zinc silicate phase IV; HSE06, of the electrons alone, at long wavelengths; refractive index anisotropy (Δn) 0.025; index of refraction 1.739; vs lab value: Zn2SiO4 (phase not stated): size of the birefringence = 0.009 (at 589 nm, biaxial form); Zn2SiO4 (willemite, R-3): refractive index = 1.7 (single crystal, at 589 nm, single value for birefringent crystal)
Al1 As2 Ga1 Si2 (space group P6₃mc, hexagonal); r²SCAN+rVV10; ΔHf -0.3 eV per atom
Sn4SbPTe4 (space group C2/m); DFT-r2SCAN; V/N 30 Å^3/atom
clinopyroxene CaMnSi₂O₆; r²SCAN+U; V/N 12 Å^3/atom; vs lab value: volume = 11.65 Å³/atom (diffraction)
Al1 Li1 Sb2 Sr1 (space group P2/m, monoclinic); DFT-r2SCAN; ΔHf -0.8 eV per atom
S4 Sc2 Sn1 (space group Pnma, orthorhombic); DFT-HSE06; calculated band gap 1.6 eV
B4 Mn2 Ta1 (space group Immm, orthorhombic); DFT-PBEsol; mean spin polarisation of the phonon-limited current 40 %; maximum spin polarization of the phonon-limited current over all directions 57 %; abs(mean current spin polarization), e–ph scattering only 40 %; lowest principal resistivity ρ_min at 300 K (phonon scattering only) 11.01 μΩ·cm
As2 Cd2 In2 Mg1 S1 Se2 (space group Imm2, orthorhombic), start: r²SCAN, carriers: electrons; G₀W₀@r²SCAN; G₀W₀ conduction-band effective mass in the light-mass direction 0.09 m0; maximum eigenvalue of the G0W0 electron effective mass tensor 0.12 m0; electron DOS effective mass (G0W0) 0.11 m0; assured conduction-band density of states effective mass in the G0W0 approximation 0.11 m0; G0W0 Fermi surface complexity factor for electrons 0.9; assured Nv*K* for electrons from one-shot GW 0.9
PHF4 (space group Pnma); DFT-HSE06; calculated minimum direct band gap 10.26 eV
Ba3V2S8 (space group I-43d); DFT-r2SCAN; ΔHf -1.7 eV per atom
Fe2 K3 O4 (space group Fdd2, orthorhombic); r²SCAN+U; K0 67 GPa
Al1 S2 Se1 Y1 (space group Pnma, orthorhombic); r²SCAN+rVV10; K0 80 GPa
Al1 Co1 Ga1 (space group Pnma, orthorhombic); DFT-r2SCAN; hyperbolic bandwidth 0.00 eV; CIE 1976 a,b chroma 10; CIELAB lightness 70; a* value 7; b* 7; lowest of the three principal plasma energies 2.87 eV
Ir8 Lu3 Mg1 Sc4 (space group Pm3̄m, cubic); DFT-PBEsol; square-wire resistivity ρ (w = 8 nm, T = 300 K, SOC included) 18.3 μΩ·cm
Sb1 Se2 Tl1 (space group P2₁/c, monoclinic); r²SCAN+rVV10; crystallographic density Dx 6.78 g/cm3; E_compound − E_competing phases 8 meV/atom; E_coh per atom 3.00 eV per atom
B6 Co1 Ru3 (space group P3m1, trigonal); DFT-PBEsol; shear modulus μ 180 GPa; Young's modulus of elasticity 453 GPa
Bi3S4Cl (space group P21/m), (201) surface; DFT-r2SCAN; γ_surf 0.2 J m-2
NiCl2 (space group P-3m1); HSE06+D3; ΔHf -1.3 eV per atom; vs lab value: NiCl2 (trigonal, R-3m): formation enthalpy = -305 kJ/mol (298 K)
Li2CuAl (space group F-43m); DFT-PBEsol; net magnetization 0.0 μB/atom
Hf5 Mg3 N8(011̄2) (space group R3̄m, rhombohedral); DFT-r2SCAN; γ_surf 1.5 J m-2
Cl3 S3 Ti1 Zr2 (space group P1̄, triclinic); r²SCAN+rVV10; ΔHf -1.9 eV per atom
Au6 Hf1 Zr1 (space group Pmm2, orthorhombic); revTPSS; crystallographic density Dx 17.06 g/cm3; density of states at the Fermi level 0.46 per eV per atom
Cu1 La2 Sb1 Se5 (space group Pnma, orthorhombic); r²SCAN+rVV10; net magnetization 0.0 μB/atom
CsCl-type potassium iodide; G₀W₀@r²SCAN (with r²SCAN's spin-orbit coupling added); calculated spin-orbit-corrected G0W0 minimum direct gap 5.85 eV; calculated direct QP gap minus fundamental QP gap (G_0W_0, SOC included) 0.16 eV
iron tungstate (space group P2/c, monoclinic); DFT-r2SCAN; net magnetization 0.7 μB/atom
C2 N1 Nb1 Ta2 (space group P6₃/mmc, hexagonal); DFT-r2SCAN; K0 332 GPa
S1 Te2 Zn3(010) (space group Cc, monoclinic); DFT-r2SCAN; γ_surf 0.3 J m-2
V2RuSi (space group F-43m); DFT-r2SCAN; maximum on-site magnetic moment 1.79 Bohr magnetons; magnetisation μ0M 0.44 T; absolute value of the spin polarization at EF 89 %; energetic preference for ferromagnetism over the lowest-lying alternative ordering 50 meV per magnetic atom
Be1 K1 Zn12 (space group Fm3̄c, cubic); MS2; ΔHf -0.1 eV per atom
β-Si3N4 (space group P63/m), temperature: 300, grain: 20; DFT-PBEsol; κL in the highest-conductivity direction (BTE, PBEsol, 300 K) 253.24 W/m-K; PBEsol-BTE mean phonon thermal conductivity at 300 K neglecting phonon-isotope scattering 159.58 W/m-K; relative contribution of four-phonon processes to the scattering of heat-carrying modes at 300 K, from the Boltzmann transport equation with the PBEsol functional 2.3 %; MFP above which phonons contribute half of κL at 300 K from the Boltzmann transport equation with PBEsol 194.8 nm; PBEsol lattice thermal conductivity κa at T = 300 K from the Peierls–Boltzmann equation 102.97 W/m-K; PBEsol phonon thermal conductivity in the b direction at 300 K from Boltzmann transport theory 102.97 W/m-K; vs lab value: thermal conductivity = 69 W/(m K) (in the basal plane, 300 K)
Na1 O6 Sc1 Ti2 (space group R3̄, rhombohedral); PBE0; calculated band gap 6.1 eV
Hf1 La2 N2 O4 Ti1 (space group P2₁, monoclinic); DFT-r2SCAN; crystallographic density Dx 7.54 g/cm3; E_compound − E_competing phases 17 meV/atom; E_coh per atom 7.03 eV per atom